First-principles data

We ran AM05 on ordered In0.75Ga0.25P [Amm2] (C2-ordered) (remark: doubtful: it includes the strain energy of another functional's geometry) and found that its heat of formation is -0.24 eV/atom.

We ran PET-MAD-S 1.6 (machine-learned potential) on rock-salt tin monosulfide (at a pressure of 2 GPa) and found that its mean atomic volume is 23.9 A^3/atom. Experiment gives SnS (Fm-3m) at ambient pressure a volume of 24.39 Å³/atom (diffraction).

We ran r2SCAN on Ba2PbSn3O9 [P4/mmm] (uniaxial strain ∥ [100]: +2%) and found that its effective mass of electrons is 0.23 m_e.

We ran HSE06 on WMoS4 [P-3m1] and found that its computed minimum direct band gap is 1.951 eV. Experimentally, WMoS4 (alloy, P63/mmc) has a smallest direct gap of 1.85 eV (photoluminescence).

We ran PBE+D3(BJ) on ordered MoSe1.5Te0.5 [P3m1] (-1% (0001) biaxial strain) (remark: doubtful) and found that its static dielectric constant is 16.5.

When nickeline (nickel arsenide) [P63/mmc] (-1% (0001) biaxial strain) is calculated with PBEsol, the computed VBM–CBM gap is 0.00 eV. Experimentally, unstrained NiAs (niccolite, P63/mmc) has a band gap of 0 eV (metallic, no gap).

When SrAl2ZrO6 [P4/mmm] (at a pressure of 2 GPa) is calculated with r2SCAN, the ΔV/V0 is -0.915 %.

When magnesium oxide (MgO) [P42/mnm] is calculated with PBE+D4, the mean atomic volume is 12.8 A^3/atom. Measurements on MgO (Fm-3m) find a volume of 9.28 Å³/atom (77 K, diffraction).

When Mg3ZnS2Se2 [I4/mmm] (+0.75% uniaxial strain along [100]) is calculated with PBE, the cell parameter along the c axis is 10.71 Å, the mass per unit volume is 3.914 g cm⁻³, the average nearest-neighbor distance is 2.654 Å, the min. Se–1NN distance is 2.659 Å, the longest center-to-vertex distance in the Se coordination polyhedron is 2.684 Å and the strain averaged over the two transverse directions is -0.188 %.

We ran LDA on YP [Fm-3m] and found that its D(E) averaged from about 0.2 eV below to about 0.2 eV above EF is 0.118 states/eV per atom, its isotropic shear modulus μ (Hill approximation) is 65.50 GPa, its Hill Young's modulus EH is 160.3 GPa, its C11 is 236.7 GPa, its C12 is 26.54 GPa and its C44 is 47.26 GPa.

We ran LDA+U on Sr2TiNbO6 [P4/mmm] and found that its D(E) averaged from about 0.2 eV below to about 0.2 eV above EF is 0.195 states/eV per atom.

When CdZnWO4 [Pmc21] is calculated with PBE (remark: doubtful), the D(E) averaged from about 0.4 eV below to about 0.4 eV above EF is 0.399 states/eV per atom.

When 1T-vanadium ditelluride [P-3m1] (+3% strain along [0001], no Poisson relaxation) is calculated with PBE+rVV10L, the D(E) averaged from about 0.2 eV below to about 0.2 eV above EF is 0.676 states/eV per atom, the average electron speed at the Fermi level is 3.190 10⁵ m/s, the DOS spin polarization near EF is 4.17 % and the largest local spin magnetic moment μ_spin is 0.785 μB.

When B2 WMo [Pm-3m] (+1.5% biaxial strain in the (001) plane, other dimensions held) is calculated with PBE, the lowest optical phonon frequency at Γ (imaginary shown as negative) is 168.5 cm-1.

We ran r2SCAN on CaRh2O4 [Fd-3m] and found that its computed VBM–CBM gap is 1.54 eV.

When SbB3N4 [Imm2] (cell parameters taken from AlB3N4) is calculated with PBE+D3(BJ), the average nearest-neighbor distance is 1.487 Å and the mean distance d_avg of the 3 nearest atoms from the Sb site is 1.820 Å.

When Pb3Ti2SnO9 [Pm] (+2.25% (001) biaxial strain) is calculated with r2SCAN, the mh* (harmonic average over directions) is 0.657 m_e, the total energy per atom referenced to zero strain is 8.963 meV per atom and the average in-plane stress (tensile positive) is 4.877 GPa.

When CsRbPb2Br6 [P4/mmm] is calculated with PBE+D3(BJ), the effective mass of electrons is 0.19 m_e.

We ran GFN1-xTB (tight binding) on ordered Ge0.5Si1.5C3 [Cm] (remark: doubtful: it relaxed to a cell whose proportions differ from the given one's by over 8%) and found that its mean atomic volume is 10.5 A^3/atom.

When Sn3PtS8 [R-3m] is calculated with PBE, the effective mass of electrons is 0.53 m_e.

When Ga4P3As [P-4m2] (-2.4% biaxial strain in the (001) plane) is calculated with PBEsol, the mean atomic volume is 20.6 A^3/atom.

When CdZn3F8 [C2/m] is calculated with PBEsol (remark: without LO-TO splitting), the highest-frequency Γ mode without LO–TO splitting is 494 cm-1.

When Pb2SeTe [R-3m] is calculated with SevenNet-l3i5 (machine-learned potential), the heat of formation is -0.49 eV/atom.

We ran PET-MAD-S 1.6+D3(BJ) (machine-learned potential) on Ca3MgF8 [Cmmm] (-1% (010) biaxial strain) and found that its mean atomic volume is 12.3 A^3/atom.